First-principles data

Within LDA, MnCo2Ge (Fm-3m) is found to have a density of states within about 0.4 eV of the Fermi level of 0.524 states/eV per atom, a spin polarisation near the Fermi level of 29.45 % and a largest spin moment on one atom of 2.898 μB. In experiments on it, the ordered moment is 3.25 μB (for Mn, XMCD).
The point defect In_Bi (11-fold site) in a sheet of CuBi (1-in-16 replacement) was studied in PBEsol, where its density of states within about 0.4 eV of the Fermi level equals 0.339 states/eV per atom.
Within rVV10, ordered PtSe1.6Te0.4 (P3m1) is found to have a density of states within about 0.4 eV of the Fermi level of 0.352 states/eV per atom.
Within rev-vdW-DF2, the point defect v_Pt[0] (4-fold site) in Y2Pt3PdGe4 (P-4m2) (supercell of 30 atoms) is found to have a density of states within about 0.4 eV of the Fermi level of 0.497 states/eV per atom.
Within HSE06, HfTaPd6 (P6_3/mmc) is found to have a density of states within about 0.4 eV of the Fermi level of 0.222 states/eV per atom.
Within r²SCAN, ordered Ba0.5Sr1.5Si3 (Amm2) is found to have a density of states within about 0.4 eV of the Fermi level of 0.430 states/eV per atom.
The point defect W_Ta in Ti3Ta2NbRu6 (P-3m1) (1-in-8 replacement) was studied in r2SCAN+rVV10+SOC, where its density of states within about 0.4 eV of the Fermi level equals 0.989 states/eV per atom.
Within HSE06+D3(BJ), the point defect Sb_S (next to 2 Ta and 1 Zr) in TaZrS4 (P2/m) (1-in-16 replacement) (remark: doubtful: the average over energy may be far from the value at the Fermi level itself, and can even change the other way) is found to have a density of states within about 0.4 eV of the Fermi level of 0.249 states/eV per atom.
The point defect Ir_i[0] in SrNbIr2Al (I-4m2) (supercell of 25 atoms) was studied in HSE06, where its density of states within about 0.4 eV of the Fermi level equals 0.482 states/eV per atom.
Within r²SCAN, KReCl4F2 (I4/mmm) is found to have a density of states within about 0.4 eV of the Fermi level of 0.410 states/eV per atom, a spin polarisation near the Fermi level of 99.99 % and a largest spin moment on one atom of 1.647 μB.
YbP (Fm-3m) was studied in OFR2, where its density of states within about 0.4 eV of the Fermi level equals 0.086 states/eV per atom.
Within HSE06, the point defect Ni_Pt in MgPt2Zn2Ga2 (R-3m) (1-in-8 replacement) is found to have a density of states within about 0.4 eV of the Fermi level of 0.217 states/eV per atom.